When VTiO₃ in R3c is calculated with PBE, the mean atomic volume is 10.3 Å^3/atom. We ran PBEsol on Zn₅S₃Te₂ in C2 (+3% [010] uniaxial strain, lateral dimensions fixed) and found that its average nearest-neighbour interatomic distance is 2.408 angstrom, its min. S–1NN distance is 2.354 angstrom and its d_max from S to its first coordination shell is 2.390 angstrom. When CuCdF₃ in P2/m is calculated with PBE, the ΔHf is -1.62 eV per atom. We ran PET-OMat-S (machine-learned potential) on CrNbMo2C2 in P3m1 (remark: without LO-TO splitting) and found that its highest phonon wavenumber at q = 0 (without LO–TO splitting) is 649 1/cm. When luzonite AlGa₃As₄ in P4̄3m is calculated with GFN1-xTB (tight binding), the mean atomic volume is 23.4 Å^3/atom. When Zn₅PbSeTe₅ in P3m1 is calculated with MACE-MPA-0 (machine-learned potential), the ΔHf is -0.46 eV per atom. When LaScO3 in P3m1 is calculated with PBEsol, the ΔHf is -3.42 eV per atom. When Ba2TiSnO6 in P4/mmm (+3% biaxial strain in the (001) plane, other dimensions held) is calculated with r2SCAN, the average nearest-neighbour interatomic distance is 2.210 angstrom, the min. O–1NN distance is 1.954 angstrom and the d_max from O to its first coordination shell is 2.103 angstrom. We ran r2SCAN+rVV10 on LaOBiTe₂ in P4/nmm and found that its B0 is 54 GPa. We ran PET-OMat-S (machine-learned potential) on In2GaAlP4 in P-4m2 (-0.5% biaxial strain in the (001) plane) and found that its mean atomic volume is 23.4 Å^3/atom. We ran PET-MAD-S 1.6+D3(BJ) (machine-learned potential) on InSb-I and found that its polycrystalline shear modulus in the Voigt-Reuss-Hill approximation is 21.20 GPa, its Hill-averaged Young's modulus is 55.04 GPa, its c11 is 63.15 GPa, its c12 is 36.50 GPa, its c44 is 28.95 GPa and its Poisson's ratio (Hill) is 0.298. Experimentally, it has a shear modulus of 24.2 GPa (zincblende, isotropic polycrystal average), a Young's modulus of 61.9 GPa (zincblende, isotropic polycrystal average), a C11 of 66.69 GPa (single crystal, 300 K), a C12 of 36.7 GPa (single crystal, 298 K, adiabatic), a C44 of 30 GPa (cubic, single crystal, 298 K, adiabatic) and a Poisson's ratio of 0.298 (isotropic average of measured elastic constants). We ran PBEsol on α-AlTi₃C₂ and found that its ΔHf is -0.83 eV per atom. We ran PBEsol on NaS in Pm3̄m and found that its DOS within ~0.2 eV of EF is 0.864 states/eV per atom, its mean Fermi speed is 5.148 10⁵ m/s and its ΔE relative to P63/mmc is 356.6 meV/atom. When Sc4Mn7Al in P-3m1 (-3% uniaxial strain along [11-20], other dimensions held) is calculated with PBEsol, the DOS within ~0.4 eV of EF is 1.064 states/eV per atom, the E(ε) − E(0) is 10.16 meV/atom and the σ_uniaxial (tensile > 0) is -7.944 GPa. When HfGeSi₂Te₈ in P3m1 is calculated with r2SCAN, the ΔHf is 0.30 eV per atom. We ran r2SCAN on Zr₅HfN₆ in P6̄m2 and found that its mean atomic volume is 12.0 Å^3/atom. We ran PBE on TaN in Fm3̄m (same cell size and shape as CrN) and found that its DOS within ~0.2 eV of EF is 0.326 states/eV per atom. We ran MACE-MPA-0 (machine-learned potential) on Mn₂Li₂PAs in P4mm and found that its polycrystalline shear modulus in the Voigt-Reuss-Hill approximation is 47.66 GPa, its Hill-averaged Young's modulus is 117.0 GPa, its Poisson's ratio (Hill) is 0.228, its aggregate compressional wave velocity VP is 5.532 km/s, its polycrystalline shear wave velocity is 3.284 km/s and its θD^el is 445.2 K. When GaS in R3m (uniaxially strained by +3.6% along [0001]) is calculated with PBE, the average electron effective mass is 0.47 m_0. When Ti5CN4 in C2/m is calculated with r2SCAN, the a-axis length is 9.989 angstrom, the unit-cell edge length b is 3.009 angstrom, the c-axis lattice parameter is 7.378 angstrom, the D_calc is 5.290 g/cm³, the average nearest-neighbour interatomic distance is 2.109 angstrom and the conventional-cell β is 119.5 deg. When ZrSiC₂ in R3m (uniaxially strained by +1.6% along [0001]) is calculated with HSE06@PBE, the computed Eg is 1.73 eV. We ran HSE06@PBE on BiLiO₃ in R3̄ (same cell size and shape as LiNbO₃) and found that its computed Eg is 2.85 eV. In the lab, unstrained BiLiO3 (Pccn) shows an optical gap of 1.8 eV (diffuse reflectance). We ran PBE on ZrHfSe₄ in Pc ((010)-plane biaxial strain: -1%) and found that its E(ε) − E(0) is 2.056 meV/atom and its average in-plane stress (tensile positive) is -1.321 GPa. We ran LDA on Hf₂SrPbO₆ in Fm3̄m and found that its B0 is 191 GPa.